Simulation summary

Calculations on CuBa₂TlO₄ (space group #123) with r2SCAN yield a formation energy of -1.75 eV per atom.

Calculations on Zn₁₁Y₃ (space group #71) with r2SCAN yield a formation energy of -0.38 eV per atom.

With r2SCAN, we obtain for Fe₄V₂H (space group #123) a formation energy of -0.09 eV per atom.

Calculations on ScLiCs₂Cl₆ (space group #225) with r2SCAN+rVV10 yield a formation energy of -2.47 eV per atom.

With r2SCAN, we obtain for InBiTl₂S₄ (space group #166) a formation energy of -0.58 eV per atom.

Calculations on CuLiK₂F₆ (space group #225) with r2SCAN yield a formation energy of -2.63 eV per atom.

With r2SCAN, we obtain for GaVRu₂ (space group #139) a formation energy of -0.53 eV per atom.

With r2SCAN+rVV10, we obtain for CrLiCs₂Cl₆ (space group #225) a formation energy of -2.06 eV per atom.

With r2SCAN, we obtain for AlCs₂H₅ (space group #107) a formation energy of -0.31 eV per atom.

With r2SCAN, we obtain for ZnSrSi (space group #194) a formation energy of -0.52 eV per atom.

With r2SCAN+D4, we obtain for Ga₄N₂H₅Cl₉ (space group #1) a formation energy of -1.05 eV per atom.

Calculations on Pt₂SrNa (space group #187) with r2SCAN+rVV10 yield a formation energy of -0.44 eV per atom.

Calculations on PdNa (space group #187) with r2SCAN yield a formation energy of -0.06 eV per atom.

With r2SCAN+rVV10, we obtain for Ti₂CF₂ MXene a formation energy of -2.44 eV per atom.

With HSE06, we obtain for Mg2Zn3SeS4 (space group I-4m2) a formation energy of -1.16 eV per atom.

With r2SCAN, we obtain for BiTlS₂ (space group #166) a formation energy of -0.50 eV per atom.

Calculations on AlAcSrO₄ (space group #107) with PBEsol yield a formation energy of -3.21 eV per atom.

Calculations on Sb(SO4)Cl (space group P21/m) with r2SCAN yield a formation energy of -1.30 eV per atom.

With r2SCAN, we obtain for Sn₂TmLi (space group #123) a formation energy of -0.47 eV per atom.

Calculations on perovskite GaYO₃ (space group #62) with r2SCAN yield a formation energy of -3.00 eV per atom.

Calculations on Ag₂K₂BH₄ (space group #160) with r2SCAN+rVV10 yield a formation energy of -0.23 eV per atom.

Calculations on LaPbOF₃ (space group #160) with r2SCAN yield a formation energy of -3.34 eV per atom.

Calculations on TaCaN₂ (space group #166) with r2SCAN+rVV10 yield a formation energy of -1.51 eV per atom. Measurements on it find a formation enthalpy of -643.7 kJ/mol (powder, high-temperature oxide melt drop solution calorimetry).

With r2SCAN+rVV10, we obtain for AlLa₃Br₃ (space group #221) a formation energy of -1.50 eV per atom.

With optB86b-vdW, we obtain for TeO₂ (space group #14) a formation energy of -1.11 eV per atom. Experiment gives TeO2 (P41212) a formation enthalpy of -322.7 kJ/mol.

Calculations on NbBiO₄ (space group #13) with PBE yield a formation energy of -2.10 eV per atom.

Calculations on PbHB₂O₄F (space group #1) with r2SCAN+rVV10 yield a formation energy of -2.23 eV per atom.

Calculations on cubic CsGeBr3 (space group Pm-3m) with r2SCAN yield a formation energy of -1.22 eV per atom.

With r2SCAN, we obtain for BaHfB₂O₆ (space group #167) a formation energy of -3.21 eV per atom.

Calculations on TiRa₂O₄ (space group #33) with r2SCAN yield a formation energy of -3.19 eV per atom.

Calculations on cubic Laves phase Au₂Na with r2SCAN yield a formation energy of -0.40 eV per atom.

Calculations on HgPbF₄ (space group #166) with r2SCAN yield a formation energy of -2.08 eV per atom.